Computed values

* Mg3In (P63/mmc), pH: 7.4: a Pourbaix diagram (LDA, with tabulated energies of ions and oxides) Pourbaix decomposition energy at pH 7.4 and 0 V 3.21 eV per atom, dissolved plus gaseous atom fraction on an O- and H-free basis (pH = 7.4, E = 0 V) 75 %, Pilling–Bedworth ratio for the O-containing solids formed at pH 7.4 and 0 V 0.7